NaMnO$_{2}$ (sodium manganese dioxide) [P2/c], -1.6% biaxial strain in the (010) plane / SevenNet-l3i5+D3(BJ) (machine-learned potential) / volume 10.8 A^3/atom [observed: unstrained NaMnO2 (C2/m): volume = 10.70 Å³/atom (diffraction)]
Sc$_{2}$InN$_{3}$ [P4/mmm] / MACE-MPA-0 (machine-learned potential) / volume 12.0 A^3/atom
TiBiI [P3m1], at 1 GPa / rVV10 / volume 28.3 A^3/atom
Ti$_{4}$Y$_{2}$O$_{9}$ [R3] / MACE-MPA-0 (machine-learned potential) / volume 11.4 A^3/atom
Pt$_{5}$Ni$_{3}$Ge$_{2}$Si$_{6}$ [Pm], +2.4% uniaxial strain along [100] / PET-OMat-S (machine-learned potential) / volume 14.6 A^3/atom
LaCu3Pt2 [P6/mmm] / PET-OMat-S (machine-learned potential) / volume 17.2 A^3/atom
RuIr [P$\bar{6}$m2], -0.5% biaxial strain in the (10-10) plane / DFT (PBE) / volume 14.0 A^3/atom
HfVN$_{2}$ [Pmma], Pmm2 order with 67% unlike pairs / DFT (PBE) / volume 10.4 A^3/atom
HfNbCN [R3m], -1.5% uniaxial strain along [1-100] / DFT (r2SCAN) / volume 11.4 A^3/atom
ordered Sn$_{0.5}$Ge$_{0.5}$Te [Pmn2$_{1}$], +0.8% biaxial strain in the (010) plane / optB88-vdW / volume 33.0 A^3/atom
fluorite-type AuGa$_{2}$ / revPBE+D3(BJ) / volume 18.8 A^3/atom [observed: volume = 18.57 Å³/atom (diffraction)]
ZrW$_{3}$TiC$_{5}$ [R3m], +1.2% biaxial strain in the (0001) plane / SevenNet-0 (machine-learned potential) / volume 11.0 A^3/atom
PbTiCSn [P3m1] / DFT (PBE) / volume 21.5 A^3/atom
WAu [Pm-3m] / DFT (PBE) / volume 17.0 A^3/atom
CrMn$_{2}$GaN [P4/mmm] / DFT-LDA / volume 10.2 A^3/atom
face-centered cubic copper / rVV10 / volume 12.1 A^3/atom [observed: volume = 11.83 Å³/atom (diffraction)]